DFT results

BLYP run on Co1 Cu2, (001) film, about 11 Å thick, with silver in place of the outermost copper finished: total magnetic moment per atom = 0.52 μ_B/atom
DFT (r2SCAN) run on Ga1 Mo4 S8 (F-43m) finished: total magnetic moment per atom = 0.07 μ_B/atom
DFT-PBEsol run on Ge1 Mn3(111) surface (Pm-3m), 4.1 Å slab finished: total magnetic moment per atom = 0.67 μ_B/atom
DFT (LDA) run on Br2 Cr1 (C2/m), sheet, 2-layer (remark: not the ground state) finished: total magnetic moment per atom = 1.33 μ_B/atom
PBE+D3(BJ) run on O1-CoO2 (P-3m1), sheet, 2 layers finished: total magnetic moment per atom = 0.33 μ_B/atom
DFT (r2SCAN) run on Co4 Ru1(001) surface (C2/m), 5.3 Å slab finished: total magnetic moment per atom = 1.67 μ_B/atom
r²SCAN+rVV10 run on Co2 Cu1 (P2/m) finished: total magnetic moment per atom = 1.23 μ_B/atom
DFT-PBE run on Al1 Ge1 Mn1, (001) film, ~12 Å thick finished: total magnetic moment per atom = 0.71 μ_B/atom
DFT-PBE run on Co1 Ga1, (110) film, about 12 Å thick, with hafnium in place of the outermost gallium finished: total magnetic moment per atom = 0.01 μ_B/atom
MS2 run on Co5 Ge2 Ru2 Si2 (P3m1) finished: total magnetic moment per atom = 0.41 μ_B/atom
DFT-PBE run on L10 NiPt (P4/mmm), (110) surface, 7.7 Å film finished: total magnetic moment per atom = 0.51 μ_B/atom
DFT (LDA) run on WCoCuAl (P4mm), (110) surface, 3.9 Å film finished: total magnetic moment per atom = 0.19 μ_B/atom
r²SCAN+rVV10 run on Co3Al2Fe (P-3m1) finished: total magnetic moment per atom = 0.86 μ_B/atom
PBE+D3(BJ) run on S2 Se2 Sn1 V1 (C2/m), sheet, 2-layer finished: total magnetic moment per atom = 0.15 μ_B/atom
DFT (r2SCAN) run on Li2 Mg1 Mn3 O8 (R-3m) finished: total magnetic moment per atom = 0.64 μ_B/atom; vs experiment: Li2 Mg1 Mn3 O8 (P4332): net moment 0.643 μB/atom (roughly, at 1.8 K, by magnetisation measurements, on a polycrystal)
DFT-PBE run on B1 Fe1, (001) film, about 7 Å thick, with aluminum in place of the outermost boron finished: total magnetic moment per atom = 0.65 μ_B/atom
DFT-PBE run on CoCdAs (P4/nmm), (100) surface, 8.0 Å film finished: total magnetic moment per atom = 0.00 μ_B/atom
DFT-PBE run on WFeCo2P2 (Pmn21), (100) surface, 7.2 Å film finished: total magnetic moment per atom = 0.31 μ_B/atom
DFT-PBEsol run on Br1 Cl1 Cr2 Mg2 P2 (Cmm2) finished: total magnetic moment per atom = 1.00 μ_B/atom
DFT-PBE run on L10 NiFe (P4/mmm) finished: total magnetic moment per atom = 1.59 μ_B/atom; vs experiment: NiFe (alloy, Fm-3m): saturation moment per atom 1.64 μB (magnetic induction)
rev-vdW-DF2 run on MnBi2Te4 (R-3m) finished: total magnetic moment per atom = 0.71 μ_B/atom
DFT (r2SCAN) run on Co (Fm-3m) finished: total magnetic moment per atom = 1.86 μ_B/atom; vs experiment: saturation moment per atom 1.753 μB (fcc, 0 K)
vdW-DF2 run on Al1 Ga2 O6 Ti1 (R3) finished: total magnetic moment per atom = 0.10 μ_B/atom
r²SCAN+rVV10 run on L21 Ni2MnSn(110) surface, 6.3 Å slab finished: total magnetic moment per atom = 1.19 μ_B/atom
RPBE run on B20 MnSi (P213), (001) surface, 9.0 Å film finished: total magnetic moment per atom = 0.80 μ_B/atom
DFT-PBEsol run on B4 Co1 Fe3 (Pmn2_1) finished: total magnetic moment per atom = 0.41 μ_B/atom
rev-vdW-DF2 run on Mn1 P1 Se3 (R-3), sheet, 1-layer (remark: not the ground state) finished: total magnetic moment per atom = 0.91 μ_B/atom
DFT (LDA) run on Fe1 Mn1 S1 Se1 (R3m) finished: total magnetic moment per atom = 1.21 μ_B/atom
DFT-PBE run on Ag1 Co1 Cu1 (P2_1/m) finished: total magnetic moment per atom = 0.55 μ_B/atom
DFT-PBEsol run on FePd (R-3m) finished: total magnetic moment per atom = 1.60 μ_B/atom; vs experiment: FePd (disordered fcc, Fm-3m): saturation moment per atom 1.5 μB (298 K, atomically disordered)
DFT-PBE run on full-Heusler Co2FeSi(110) surface, 7.9 Å slab finished: total magnetic moment per atom = 1.26 μ_B/atom
PW91 run on Sr2ScRuO6 (R-3) finished: total magnetic moment per atom = 0.30 μ_B/atom